With WC, we obtain for Sr2LaTaO6 (Pmm2) a V/N of 16.9 Å3/atom. Calculations on InAlN2 (R-3m) with LDA yield a V/N of 10.2 Å3/atom. Calculations on hexagonal SbTe4V (P-6m2) with PBE+D3(BJ) yield a net magnetic moment μ of 0.15 Bohr magnetons per atom. In the lab, CdSe (P63mc) shows a volume of 28.05 Å³/atom (diffraction). With PET-OMat-S (machine-learned potential), we obtain for NaCl-type cadmium selenide a V/N of 23.7 Å3/atom. Calculations on orthorhombic Ba2Br2O (Ibam) with LDA yield a ΔEf of -2.76 eV atom⁻¹. Calculations on HfZr3O8 (Pm) (-2.4% biaxial strain in the (001) plane) with GGA-PBE (remark: doubtful) yield a CBM effective mass of 3.19 m_0. With r²SCAN, we obtain for tetragonal BaO6PbZr2 (I-42m) a V/N of 14.5 Å3/atom. Calculations on monoclinic Al5Ga2 (C2/m) with PET-OMAD-S (machine-learned potential) yield an incompressibility of 74 GPa. Experimentally, Rb2SnCl6 (Fm-3m) has a volume of 28.94 Å³/atom (diffraction). Calculations on vacancy-ordered double perovskite rubidium hexachlorostannate with PBEsol+D3 yield a V/N of 28.4 Å3/atom. Calculations on gallium(III) arsenide (uniaxial strain ∥ [111]: -1%) with MACE-MPA-0 (machine-learned potential) yield a lowest zone-center optical phonon frequency (negative if imaginary) of 248.8 cm^-1. With GGA-PBEsol, we obtain for tetragonal BiGeS4Sb (I-4m2) (at 6 GPa) a dilatation ΔV/V of -7.624 %. With PBE+D3(BJ), we obtain for orthorhombic C3GeSi3Sn (Pmm2) (uniaxial strain ∥ [100]: +3%) a mean density of states in a window of roughly ±0.2 eV centred on EF of 0.146 states/eV per atom. With GGA-PBE, we obtain for CuPt-ordered GaInSb2 (-1.5% (0001) biaxial strain) a lattice strain perpendicular to the (0001) planes of 0.767 %. Experiment gives Si3N4 (Fd-3m) a formation enthalpy of -776 kJ/mol (powder, oxide melt drop solution calorimetry). With PW91, we obtain for γ-silicon nitride a ΔEf of -1.15 eV atom⁻¹. With GGA-PBEsol, we obtain for monoclinic Al2Bi5LaO12 (Cm) a CBM effective mass of 0.57 m_0. Calculations on monoclinic Ge2N8SiSn3 (Pm) with r²SCAN yield a unit cell dimension a of 8.368 Å, a unit-cell parameter b of 3.216 Å, a c of 8.435 Å, a D_calc of 5.397 g/cm3, a mean NN distance of 1.861 Å and a conventional unit cell angle β of 119.6 deg.